DFT results

Au5Cu6Zn in Immm
functional: PET-OMAD-S (machine-learned potential)
lowest ω_opt(Γ) (< 0 if imaginary): 61.44 cm-1

ScTaRuIr in F-43m, neutral ruthenium-on-scandium antisite defect, 32-atom cell
functional: hybrid DFT (HSE06)
N(E) within ~0.4 eV of E_F: 0.435 states/eV per atom

VIr₂ in I4₁/amd, (001) face, 5.8 Å film
functional: PBEsol+DMFT
largest local d moment surviving at long times in the paramagnet: 0.642 μB
largest equal-time local magnetic moment of any d shell: 1.980 μB
QP mass enhancement: 1.310

Ca₅Ga in P4/mmm
functional: DFT (PBEsol)
volume: 34.7 Å³/atom

CaPbO3 in Pnma, (001) surface, 8.5 Å film
functional: MS0
CBM depth below vacuum: 5.14 eV

Rh in Fm-3m, neutral He interstitial, 27-atom cell, from the pure elements
functional: MACE-MPA-0 (machine-learned potential)
defect formation enthalpy ΔH_f: 0.43 eV

sulfur (S) in C222₁
functional: HSE03
direction-averaged hole mass m_h (harmonic mean): 1.094 m_e

MnFe₅Co₆ in Immm
functional: DFT (r2SCAN)
a-axis length: 4.022 Å
unit-cell parameter b: 5.686 Å
lattice constant c: 12.06 Å

YbMgGe in Pnma, neutral hydrogen interstitial defect, 24-atom cell
functional: DFT (r2SCAN)
largest displacement magnitude among host-lattice atoms: 0.181 Å

alpha-cristobalite germanium dioxide, (100) face, 5.0 Å film
functional: r²SCAN+rVV10
VBM depth below vacuum: 8.77 eV

LaRh₂B₂N in I4/mmm, (100) face, 5.8 Å film
functional: DFT (PBEsol)
surface energy: 2.14 J/m²

Ca₂MgAg₃ in P-3m1, (10-10) face, 4.3 Å film
functional: HSEsol
N(E) within ~0.2 eV of E_F: 0.367 states/eV per atom

Hf₃Zr₂C₃N₂ in Cm, phosphorus substituting for carbon (site 3 of 3), 1 in 9
functional: hybrid DFT (HSE06)
energy of substitution: 1.05 eV

Cr₃MnGa₂ in P4mm, neutral chromium-on-manganese antisite defect, 24-atom cell, from the pure elements
functional: DFT (PBEsol)
remark: doubtful: the cells may be in different spin or electronic states, so their differences needn't come from the stated change
defect formation enthalpy ΔH_f: 0.16 eV

6R-TaS2 in R3m, Bi substituting for S (site 4 of 4), 1 in 16
functional: r²SCAN+D3(BJ)
a-axis length: 3.339 Å
lattice constant c: 36.52 Å
average distance from the impurity site to the 3 nearest atoms: 2.964 Å
lattice volume change on a per-atom basis: 1.906 %

La₂IrIn₈ in P4/mmm, neutral indium self-interstitial, 33-atom cell
functional: r²SCAN+SOC
N(E) within ~0.4 eV of E_F: 0.377 states/eV per atom

RbEuS₂ in R-3m
functional: DFT (PBEsol)
volume: 27.7 Å³/atom
experimental value: volume = 28.12 Å³/atom (293 K, diffraction)

Na₂Li₄W₃O₁₂ in P-1
functional: DFT (PBEsol)
effective mass of electrons: 0.81 m_e

barium nitride hydride (Ba₂NH) in R3m, neutral missing barium atom (site 1 of 2), 28-atom cell, from the pure elements
functional: hybrid DFT (HSE06)
remark: doubtful: it includes the strain energy of another functional's geometry
defect formation enthalpy ΔH_f: 3.67 eV

LaPtGe₃ in P2/m
functional: r²SCAN+SOC
remark: doubtful
N(E) within ~0.2 eV of E_F: 0.314 states/eV per atom

Hf₂ZrV₂Se₁₀ in C2/m, 2D sheet, 1 layer
functional: r²SCAN+D3(BJ)
vacuum work function: 5.88 eV

MnRuIrGe in F-43m, (110) surface, 8.5 Å film
functional: r²SCAN+rVV10
vacuum work function: 4.81 eV

Ca₂PdAl₃ in P6₃/mmc, (10-10) face, 9.7 Å film
functional: HSE03
N(E) within ~0.2 eV of E_F: 0.423 states/eV per atom

iron dinitride (FeN₂) in Pnnm, nickel substituting for iron, 1 in 8
functional: DFT (PBEsol)
energy of substitution: 0.56 eV